DFT results

| crystal | space group | system | observed | theory | formation energy [eV/atom] |
|---|---|---|---|---|---|
| Th4Sb3 | I-43d, #220 | - | - | r2SCAN | -0.89 |
| LiPtH2 | R-3m, #166 | - | - | PBEsol | -0.36 |
| TiHg | P4/nmm, #129 | - | - | PBEsol | -0.10 |
| GaNbCl6 | R-3 | - | - | r2SCAN+D4 | -1.36 |
| AgMo6Se8 Chevrel phase | - | - | - | r2SCAN | -0.56 |
| NaCd2AlO4 | I-42m, #121 | - | - | r2SCAN | -1.97 |
| LiBaHS | P4/nmm, #129 | - | - | r2SCAN | -1.43 |
| AlSi3As | Cc | - | - | r2SCAN+rVV10 | -0.03 |
| CsMgInSb2 | I-4m2 | - | - | r2SCAN+rVV10 | -0.57 |
| SrMgCd | P-62m, #189 | - | - | r2SCAN | -0.24 |
| Ca2ThSiN4 | I-42d, #122 | - | - | r2SCAN | -1.40 |
| BaTeO3 | R3c, #161 | - | - | HSE06 | -1.90 |
| BaSrNH | P3m1, #156 | - | - | r2SCAN+rVV10 | -0.74 |
| ScNi2 | Fd-3m, #227 | - | formation enthalpy = -129 kJ/mol (powder, direct synthesis calorimetry) | PBE | -0.53 |
| PdSn2 | Fm-3m, #225 | - | PdSn2 (I41/acd): formation enthalpy = -150 kJ/mol, or -0.518 eV per atom (at 300 K, by direct drop calorimetry) | PBE | -0.38 |
| Cs2TlBiH2 | Imm2, #44 | - | - | r2SCAN | -0.25 |
| NaZr2Te6 | Pmm2, #25 | - | - | r2SCAN+rVV10 | -0.90 |
| TbAgS2 | P-421m, #113 | - | - | r2SCAN | -1.57 |
| Hf6CoTe2 | P-62m, #189 | - | - | r2SCAN+rVV10 | -0.50 |
| CaYPd2 | Fm-3m, #225 | - | - | r2SCAN | -0.78 |
| Ba4PdTe3 | Im-3m, #229 | - | - | r2SCAN+rVV10 | -1.56 |
| monoclinic CuF2 | P21/c | - | formation enthalpy = -539.74 kJ/mol (298 K) | r2SCAN+rVV10 | -1.85 |
| AgGaSiTe4 | I-4, #82 | - | - | r2SCAN+rVV10 | -0.22 |
| SrAu5 | F-43m, #216 | - | - | r2SCAN | -0.45 |
| Sr7W4O19 | C2/c, #15 | - | - | r2SCAN | -2.95 |
| Sc2Ga5Sn | P4/mmm, #123 | - | - | r2SCAN | -0.43 |
| Tl5Cu9Te10 | I-4 | - | - | r2SCAN | -0.18 |
| CsNbN2 | I-42d | - | - | r2SCAN+rVV10 | -1.06 |
| Sr3Ti3O6(BO3)2 | P-62m, #189 | no spin | - | r2SCAN | -3.20 |
| Ba2CePtO6 | Fm-3m | - | - | r2SCAN | -2.64 |
| V2Si | I4/mmm, #139 | - | - | PBE | -0.43 |
| Rb2PdC2 | P-3m1 | - | - | r2SCAN | -0.04 |